Simulation summary

rMGGAC predicts that AlHf4C2As (space group P-6m2) (fixed Hf4SnC2As cell) has a DOS within ~0.2 eV of EF of 0.373 states/eV per atom. LDA predicts that AlNiPdHf (space group F-43m) has a DOS within ~0.2 eV of EF of 0.643 states/eV per atom, an average band velocity magnitude at EF of 4.205 10⁵ m/s and an energy difference ΔE with respect to the P-3m1 phase of 42.75 meV/atom. BEEF-vdW gives 3R-TaS2 (ε_biax = +1% in the (0001) plane) a DOS within ~0.2 eV of EF of 0.837 states/eV per atom, an average band velocity magnitude at EF of 2.373 10⁵ m/s, a strain-induced change in total energy of 2.984 meV/atom and an average in-plane stress (σxx + σyy)/2 (tensile > 0) of 2.294 GPa. optB88-vdW gives Ru2LaSrGe2 (space group P4mm) a DOS within ~0.2 eV of EF of 0.735 states/eV per atom. r2SCAN gives NiPdYBaO5 (space group P4mm) (at a pressure of 2.5 GPa) a DOS within ~0.2 eV of EF of 0.270 states/eV per atom. r2SCAN predicts that PdAg3La2 (space group Pmm2) has a DOS within ~0.2 eV of EF of 0.724 states/eV per atom. r²SCAN-L gives Hf6Ga2Ge (space group P4/mmm) a DOS within ~0.2 eV of EF of 1.009 states/eV per atom. MS1 gives InCu2AgPd2 (space group P-6m2) a DOS within ~0.2 eV of EF of 0.356 states/eV per atom. PBEsol gives Ga4AuPt3Sr2 (space group P-4m2) (ε_biax = +1% in the (001) plane) a DOS within ~0.2 eV of EF of 0.492 states/eV per atom, a strain-induced change in total energy of 0.618 meV/atom and an average in-plane stress (σxx + σyy)/2 (tensile > 0) of 0.482 GPa. PBEsol gives NiCoW2Si2 (space group R-3m) a DOS within ~0.2 eV of EF of 0.744 states/eV per atom. Experiment gives Co4N (Pm-3m) an ordered moment of 1.43 μB (film, for Co, 300 K, XMCD). PBEsol+SOC predicts that Co4N (space group Pm-3m) (ε_biax = +1.5% in the (001) plane) has a DOS within ~0.2 eV of EF of 1.367 states/eV per atom, a largest on-site spin moment of 1.914 μ_B and a highest atom-resolved orbital moment mL in absolute value of 0.150 μ_B. BEEF-vdW predicts that ordered HfSi1.5Ge0.5 (space group Amm2) has a DOS within ~0.2 eV of EF of 0.266 states/eV per atom. r2SCAN gives Co8RhPt (space group P4/m) (ε_biax = +1% in the (001) plane) a DOS within ~0.2 eV of EF of 0.869 states/eV per atom, a spin polarization near the Fermi level of -64.66 %, a largest on-site spin moment of 1.993 μ_B and an average in-plane stress (σxx + σyy)/2 (tensile > 0) of 1.611 GPa. N12 predicts that Sc5Co4Pd (space group P4/mmm) (-1% biaxial strain in the (001) plane) has a DOS within ~0.2 eV of EF of 0.492 states/eV per atom and an average in-plane stress (σxx + σyy)/2 (tensile > 0) of -2.113 GPa. WC predicts that ScNbRuIn (space group P4mm) (+1.6% uniaxial strain along [100]) has a DOS within ~0.2 eV of EF of 0.823 states/eV per atom and an average band velocity magnitude at EF of 2.321 10⁵ m/s. r²SCAN+rVV10 gives Ba2SbSiAs (space group P2_1/m) (remark: doubtful) a DOS within ~0.2 eV of EF of 0.162 states/eV per atom. r2SCAN predicts that PdY2Si (space group P2_1/m) has a DOS within ~0.2 eV of EF of 0.333 states/eV per atom. HSE06 gives IrLa2Ba (space group R-3m) ((0001) plane strained biaxially by +1%, remaining dimensions unchanged) a DOS within ~0.2 eV of EF of 0.761 states/eV per atom, an average band velocity magnitude at EF of 3.529 10⁵ m/s, a strain-induced change in total energy of 1.801 meV/atom and an average in-plane stress (σxx + σyy)/2 (tensile > 0) of 0.695 GPa. r2SCAN gives Ni7Hf (space group P-6m2) a DOS within ~0.2 eV of EF of 1.317 states/eV per atom, a spin polarization near the Fermi level of -72.96 %, a G_Hill of 62.71 GPa, a Hill Young's modulus EH of 170.3 GPa, a c11 of 286.4 GPa and a c12 of 166.6 GPa. r²SCAN-L gives GaTa2C MAX phase (space group P6_3/mmc) (ε_[1-100] = +1.5%, uniaxial) a DOS within ~0.2 eV of EF of 0.397 states/eV per atom. LDA gives Ni4Y2MgSi3 (space group P-4m2) (ε_biax = +0.5% in the (110) plane) a DOS within ~0.2 eV of EF of 0.660 states/eV per atom. WC predicts that Cu2La3Ge4 (space group C2/m) has a DOS within ~0.2 eV of EF of 0.442 states/eV per atom. vdW-DF3-opt2 gives In3Te (space group Imm2) a DOS within ~0.2 eV of EF of 0.367 states/eV per atom and an average band velocity magnitude at EF of 8.434 10⁵ m/s. optB88-vdW predicts that Al5CuFeLa (space group Imm2) (shear strain of +2.25% between the [001] and [010] directions) has a DOS within ~0.2 eV of EF of 0.522 states/eV per atom, a strain-induced change in total energy of 1.353 meV/atom and a tangential stress of 1.086 GPa. HSE06 gives OsMn4Ge (space group Cmmm) a DOS within ~0.2 eV of EF of 0.415 states/eV per atom, a spin polarization near the Fermi level of -27.89 % and a largest on-site spin moment of 4.283 μ_B. LDA predicts that Pd3Ni4 (space group I4/mmm) has a DOS within ~0.2 eV of EF of 1.645 states/eV per atom, a spin polarization near the Fermi level of -66.32 % and a largest on-site spin moment of 0.694 μ_B. MS-B86bl gives Mg5PrY2 (space group I4/mmm) a DOS within ~0.2 eV of EF of 1.010 states/eV per atom, a spin polarization near the Fermi level of 22.97 % and a largest on-site spin moment of 2.212 μ_B. PBEsol+SOC predicts that TaCo2 (space group Fd-3m) (+1.5% biaxial strain in the (001) plane) has a DOS within ~0.2 eV of EF of 1.425 states/eV per atom, a largest on-site spin moment of 0.313 μ_B and a highest atom-resolved orbital moment mL in absolute value of 0.026 μ_B. r2SCAN gives Al2Cu3CoHf2 (space group P3m1) (ε_[11-20] = +0.8%, uniaxial) a DOS within ~0.2 eV of EF of 0.485 states/eV per atom, a strain-induced change in total energy of 0.657 meV/atom and an axial stress under uniaxial loading (tensile positive) of 1.713 GPa. OFR2 predicts that WRu4 (space group I4/m) (on the lattice of WAl4) has a DOS within ~0.2 eV of EF of 1.192 states/eV per atom. MS-PBEl predicts that In4GeTe3 (space group I4/mmm) has a DOS within ~0.2 eV of EF of 0.339 states/eV per atom. PBEsol predicts that NiCoLa2C (space group P4/mmm) has a DOS within ~0.2 eV of EF of 0.578 states/eV per atom, a G_Hill of 35.95 GPa, a Hill Young's modulus EH of 96.41 GPa, a c11 of 179.5 GPa, a c12 of 60.25 GPa and a c13 of 31.21 GPa.